Crystal & Symmetry & Case & Functional & Formation energy [eV/atom] & experimental value \\
\hline
CrIr$_{3}$ & Pm$\bar{3}$m & spin-paired calculation & PBE & -0.18 & - \\
Ca$_{5}$Sb$_{3}$F & P6$_{3}$/mcm & - & r2SCAN & -1.70 & - \\
PbFCl-type lead fluoroiodide & - & - & HSE06+D3 & -1.55 & - \\
HfNb4Sb3Te & Cm & - & r2SCAN & -0.45 & - \\
CuSbI & R$\bar{3}$m & - & HSE06+D3 & -0.12 & - \\
LaPdIn2 & Cmcm & - & r2SCAN & -0.77 & - \\
PtB & P-3m1 & - & PBE & -0.18 & - \\
dysprosium arsenate (DyAsO$_{4}$) & I4$_{1}$/amd & - & r2SCAN & -2.65 & - \\
RbSrPd$_{4}$ & F$\bar{4}$3m & - & r2SCAN & -0.33 & - \\
Li$_{8}$HgCd$_{3}$Cl$_{16}$ & P2/m & - & r2SCAN+rVV10 & -1.70 & - \\
Pd$_{3}$Tl & R$\bar{3}$m & - & r2SCAN & -0.23 & - \\
CdSbBO$_{5}$ & C2/c & - & r2SCAN & -1.79 & - \\
Dy$_{3}$Y$_{2}$Pd$_{2}$Pb & I4cm & - & r2SCAN & -0.71 & - \\
Heusler Ni$_{2}$VAl & - & - & r2SCAN & -0.40 & - \\
Pb2Sn(PO4)2 & C2/c & - & vdW-DF3-opt2 & -1.98 & - \\
Ag$_{3}$Se$_{4}$Cl & R3m & - & r2SCAN+rVV10 & -0.15 & - \\
Co2VGa & Fm-3m & - & r2SCAN & -0.32 & formation enthalpy -113 kJ/mol (at 298 K, by direct synthesis calorimetry) \\
ScW$_{3}$N$_{6}$ & P6$_{3}$/mcm & - & r2SCAN & -0.69 & - \\
LaRhGe & P21/c & - & r2SCAN & -0.98 & - \\
LaAcTh$_{4}$ & P$\bar{3}$m1 & - & r2SCAN+rVV10 & 0.04 & - \\
YGeCl5 & C2/m & - & r2SCAN+D4 & -1.88 & - \\
K$_{2}$CoIrS$_{4}$ & P2/m & - & r2SCAN+rVV10 & -0.84 & - \\
Ca$_{2}$Pd$_{2}$Cd & P4/mbm & spin-paired calculation & r2SCAN+rVV10 & -0.61 & - \\
KB$_{4}$O$_{6}$Br & P3 & - & r2SCAN & -2.38 & - \\